DFT results

| Formula | Space group | System | expt. | Functional | Remark | Result |
|---|---|---|---|---|---|---|
| Mg3Zn3N4 | R32 | - | - | HSE06 | - | calculated Eg^dir 1.89 eV; volumetric mass density 4.70 g/cm3 |
| Cs3Mn2Fe4As6 | Immm, orthorhombic | - | - | r²SCAN | - | volumetric mass density 5.19 g/cm3; cohesive energy Ec 3.44 eV per atom; density of states at the Fermi level 0.318 per eV per atom |
| ScOF | I-4m2, tetragonal | - | - | HSE06 | - | formation enthalpy -3.77 eV per atom |
| K2TiBr6 | Fm-3m | - | - | r²SCAN | - | volumetric mass density 3.55 g/cm3; E_hull (compound itself excluded from the hull) -20 meV per atom; cohesive energy Ec 3.26 eV per atom |
| MAB phase Mo2AlB2 | - | - | - | r²SCAN | - | elastic shear modulus 146 GPa; E 367 GPa |
| KBeH3 | P212121, orthorhombic | - | KBeH3 (P21/c): volume 16.82 Å³/atom (diffraction) | r2SCAN+rVV10 | - | V/N 13.0 Å3/atom |
| UTi2O6 | C2/m, monoclinic | - | - | r2SCAN+U | the magnetic order is undecided | magnetic moment per atom 0.22 μB/atom |
| Na5VO4(SO4) | P21 | - | - | r²SCAN | - | ε∞ (r2SCAN) 2.30 |
| Mo3Zn | Pm-3n, cubic | - | - | r²SCAN | - | magnetic moment per atom 0.00 μB/atom |
| BaSr2As2 | P-3m1 | compare: mixture | - | RPBE | - | GGA-RPBE atomic volume 38.40 Å3/atom; RPBE formation energy -1.086 eV per atom |
| Sc2TiZnN | P4/mmm, tetragonal | - | - | r²SCAN | - | magnetic moment per atom 0.00 μB/atom |
| RbPdF4 | C2/c, monoclinic | - | - | r²SCAN | - | formation enthalpy -2.08 eV per atom |